r2SCAN+rVV10 run on Hf₄TiSe₅Te₅ (#156), +1.5% uniaxial strain along [1-100], other dimensions held finished: average nearest-neighbor distance ⟨dNN⟩ = 2.732 Å, minimum first-shell distance around Se = 2.570 Å, longest Se bond length in the first coordination shell = 2.698 Å
MACE-MPA-0 (machine-learned potential) run on scrutinyite (PbO₂), -2.4% uniaxial strain along [100], other dimensions held finished: strain-induced change in total energy = 4.129 meV/atom, uniaxial tensile stress (negative in compression) = -3.877 GPa
rev-vdW-DF2 run on CSe₂ (#136), at 3 GPa finished: calculated band gap = 1.19 eV
PET-MAD-S 1.6 (machine-learned potential) run on Cs₃RbCl₄ (#229) finished: longitudinal wave velocity of the polycrystalline aggregate = 2.996 km/s, S-wave velocity of the polycrystalline material = 1.819 km/s, ΘD (elastic) = 183.9 K
PET-MAD-S 1.6 (machine-learned potential) run on TiAuGa (#187) (remark: doubtful: it relaxed to a cell whose proportions differ from the given one's by over 8%) finished: formation energy = -0.44 eV atom⁻¹
PBEsol+SOC run on ScNbMnFe (P42/mmc) finished: net magnetization = 0.11 μ_B/atom
DFT (r2SCAN) run on SrCu₆As₂ (#123) finished: density of states within about 0.2 eV of the Fermi energy = 0.272 states/eV per atom
DD-r2SCANH run on Be₂Si₂BiAs₃ (#5) finished: calculated band gap = 1.09 eV
DFT-PBEsol run on ScSb₂ (#129) finished: ρ = 6.642 g/cc, average nearest-neighbor distance ⟨dNN⟩ = 2.980 Å, a-axis lattice constant = 4.079 Å, lattice constant c = 8.668 Å, average of the 9 shortest interatomic distances from the Sc site = 3.065 Å
DFT (r2SCAN) run on MoCo3 (P-6m2) (remark: doubtful) finished: formation energy = 0.24 eV atom⁻¹; vs expt.: MoCo3 (P63/mmc): formation enthalpy = -21.2 kJ/mol (298 K, solid-electrolyte emf data)
r2SCAN+rVV10 run on GaBN₂ (#39), at 1 GPa finished: electron effective mass m* = 0.52 m0
DFT-PBEsol run on Lu₃Zn₄Si₂ (#189) (remark: without LO-TO splitting) finished: highest Γ-point phonon frequency = 320 cm-1